{"compound": "BaCu₂PdO₄", "space_group": "#40", "method": "PBEsol", "enthalpy of formation [eV atom⁻¹]": -1.04}
{"compound": "ordered In₀.₂Ga₀.₈As₀.₂Sb₀.₈", "space_group": "#8", "system": "(010) facet, 4.3 Å thin film", "method": "HSE06", "E_vac − E_VBM [eV]": 5.25}
{"compound": "AuAg₃In", "space_group": "#160", "system": "(112̄0) facet, 7.4 Å thin film", "method": "PBEsol", "work function Φ [eV]": 4.34}
{"compound": "Mn₃TeO₈", "space_group": "#12", "method": "r2SCAN+rVV10", "remark": "not the ground state; doubtful: the cell may not be fully relaxed", "electronic density of states near the Fermi level (within about 0.4 eV) [states/eV per atom]": 0.168, "maximum local spin moment [μ_B]": 3.320}
{"compound": "Mg2B", "space_group": "C2/m", "system": "(100) surface, 10.8 Å film", "method": "HSE12s", "calculated bandgap [eV]": 0.00}
{"compound": "TiS", "space_group": "P-6m2", "system": "Cu substituting for Ti, 1 in 18", "method": "GFN1-xTB (tight binding)", "electronic density of states near the Fermi level (within about 0.4 eV) [states/eV per atom]": 2.404}
{"compound": "Ge2Sb2SeTe4", "space_group": "Cm", "system": "Sn substituting for Sb (next to 2 Se and 4 Te), 1 in 8", "method": "r2SCAN+rVV10", "remark": "doubtful", "substitution energy E_sub [eV]": -0.30}
{"compound": "Cu₂NiZnTe₄", "space_group": "#121", "method": "LDA", "electronic density of states near the Fermi level (within about 0.4 eV) [states/eV per atom]": 0.711}
{"compound": "Mg₂ZrO₄", "space_group": "#12", "method": "r²SCAN", "hole eff. mass (directional harmonic avg.) [m₀]": 0.995}
{"compound": "Ba₂ZnN₂", "space_group": "#139", "system": "neutral O interstitial defect, 25-atom cell, chemical potentials of the pure elements", "method": "PBEsol", "E_f [eV]": -1.56}
{"compound": "CsMg₂Zn₂As₃", "space_group": "#47", "system": "neutral He interstitial defect, 32-atom cell, chemical potentials of the pure elements", "method": "SevenNet-l3i5 (machine-learned potential)", "E_f [eV]": -0.01}
{"compound": "BiSbTe₂Se", "system": "2D form", "method": "r²SCAN", "electron affinity χ [eV]": 4.61}
{"compound": "Rb2ReBr6", "space_group": "Fm-3m", "system": "(110) surface, 11.1 Å film", "method": "HSE06", "remark": "not the ground state", "magnetic moment per atom [μB per atom]": 0.33}
{"compound": "NbCo₂", "space_group": "#194", "method": "r²SCAN", "magnetic moment per atom [μB per atom]": 1.28}
{"compound": "A-gadolinium oxide", "system": "Sc incorporated on the Gd sublattice, 1 out of 12", "method": "HSE06", "remark": "doubtful: it includes the strain energy of another functional's geometry", "substitution energy E_sub [eV]": 0.04}
{"compound": "Ti5C4O", "space_group": "Immm", "system": "(010) surface, 8.5 Å film", "method": "BEEF-vdW", "remark": "doubtful: it includes the strain energy of another functional's geometry", "surface energy per unit area [J/m2]": 1.51}
{"compound": "Mg₇In", "space_group": "#12", "method": "r2SCAN+SOC", "electronic density of states near the Fermi level (within about 0.4 eV) [states/eV per atom]": 0.384}
{"compound": "Ta₆C₃N", "space_group": "#146", "system": "Ge incorporated on the C sublattice (site 3 of 3), 1 out of 12", "method": "HISS", "electronic density of states near the Fermi level (within about 0.4 eV) [states/eV per atom]": 0.298}
{"compound": "GdCr2Si2", "space_group": "I4/mmm", "system": "(100) surface, 7.6 Å film", "method": "PBEsol", "remark": "doubtful", "work function Φ [eV]": 4.28}
{"compound": "PbSnPo₂", "space_group": "#166", "system": "(112̄0) facet, 9.2 Å thin film", "method": "HSE06", "electron affinity χ [eV]": 3.87}
{"compound": "Ba₄As", "space_group": "#221", "system": "Ge incorporated on the As sublattice, 25% Ge doping", "method": "HSE06", "remark": "doubtful", "electronic density of states near the Fermi level (within about 0.4 eV) [states/eV per atom]": 0.862}
{"compound": "Ca₂MnBr₆", "space_group": "#162", "method": "r²SCAN", "maximum local spin moment [μ_B]": 4.623}
{"compound": "TaVCo", "space_group": "P4/nbm", "method": "MACE-MPA-0 (machine-learned potential)", "V/N [Å^3/atom]": 14.1}
{"compound": "zinc peroxide", "space_group": "#205", "system": "Mg incorporated on the Zn sublattice, 25% Mg doping", "method": "DD-RSH-CAM", "calculated widest gap in the density of states around EF [eV]": 7.007, "calculated highest occupied to lowest unoccupied eigenvalue gap [eV]": 7.007, "expt.": "ZnO2 (Pa-3): band gap = 4.5 eV (nanostructure, optical measurement)"}
{"compound": "Hf₅AlPb₂", "system": "(101)-oriented film, ~7 Å thick, outermost Pb replaced by Sn", "method": "r²SCAN", "work function Φ [eV]": 3.71}
{"compound": "V₅MnFe₄", "space_group": "#123", "method": "SevenNet-0 (machine-learned potential)", "compression modulus [GPa]": 201}
{"compound": "ordered In₀.₇₅Ga₀.₂₅N", "space_group": "#115", "system": "neutral In monovacancy (site 1 of 2), 32 atoms/cell", "method": "PBEsol", "net magnetic moment of the simulation cell (spin only) [μ_B]": 2.917, "maximum local spin moment [μ_B]": 0.586}
{"compound": "HfFeGe", "space_group": "#139", "method": "r2SCAN+rVV10", "electronic density of states near the Fermi level (within about 0.2 eV) [states/eV per atom]": 0.451, "near-EF spin polarization [%]": -3.93, "maximum local spin moment [μ_B]": 2.742}
{"compound": "Hf2ZrTiSe8", "space_group": "C2/m", "method": "PET-OMAD-S+D3(BJ) (machine-learned potential)", "min. optical phonon freq. at Γ (imag. as negative) [cm^-1]": 61.17}
{"compound": "Ru₂PtNiAl₄", "space_group": "#123", "system": "(110) facet, 4.3 Å thin film", "method": "HSE12", "remark": "doubtful: it includes the strain energy of another functional's geometry", "surface energy per unit area [J/m2]": 2.33}
{"compound": "SrCuGa2Al", "space_group": "I-4m2", "system": "(100) surface, 6.3 Å film", "method": "HSE06", "work function Φ [eV]": 3.49}
{"compound": "Zr₂IrP", "space_group": "#11", "system": "(010) facet, 7.6 Å thin film", "method": "PET-OMAD-S (machine-learned potential)", "surface energy per unit area [J/m2]": 1.95}